SnSi3 (R3m) by CHGNet 0.3.0 (machine-learned potential) (remark: without LO-TO splitting) => highest zone-center phonon frequency 320 cm⁻¹
NaMgAs (P4/nmm) by GW (G0W0@LDA) => computed smallest direct gap 1.622 eV
Cr3Fe3Ni2C2 (P-4m2), +1.6% uniaxial strain along [110] by DFT-PBEsol (remark: doubtful) => mean transverse strain -0.442 %
MgZnO2 (P-4m2), +2.4% biaxial strain in the (100) plane, other dimensions held by RPBE => computed smallest direct gap 1.799 eV [experimental value: MgZnO2 (alloy, P63mc): band gap = 4.5 eV (film)]
As2LaRh2 (P4/nmm), (001) in-plane biaxial strain of +1.5%, no out-of-plane cell relaxation by PET-OMAD-S (machine-learned potential) => energy relative to the unstrained cell 7.323 meV/atom, mean in-plane stress, positive in tension 3.945 GPa
CdMg2O4Zn (P3m1), external pressure of 6 GPa by PBE+U (remark: without LO-TO splitting) => highest zone-center phonon frequency 640 cm⁻¹
Hg2MgO4Zn (Pmmm), external pressure of 3 GPa by DFT-PBE => volume 12.6 Å³ per atom
alpha-strontium disilicide by DFT-PBE => bulk modulus 60 GPa [experimental value: bulk modulus = 50.3 GPa (SrSi2 type)]
GeO2Ti2, freestanding sheet by DFT-PBEsol => mean distance to the nearest neighbour 1.973 Å, height between the outermost atoms 6.242 Å, lattice constant a 3.077 Å, mean distance from the Ti site to its 2 nearest neighbours 1.796 Å
cubic perovskite potassium niobium oxide, +2.4% [111] uniaxial strain by DFT-PBEsol => volume 12.8 Å³ per atom [experimental value: unstrained KNbO3 (P4mm): volume = 12.98 Å³/atom (diffraction)]
B1 silver(I) fluoride by DFT (r2SCAN) => density 7.078 g/cm³, mean distance to the nearest neighbour 2.460 Å, lattice constant a 4.919 Å, mean distance from the Ag site to its 6 nearest neighbours 2.460 Å [experimental value: density = 7.076 g/cm³ (293 K), a = 4.92 Å (cF8)]
Au4NF (I-4m2) by PET-MAD-S 1.6 (machine-learned potential) (remark: without LO-TO splitting) => highest zone-center phonon frequency 459 cm⁻¹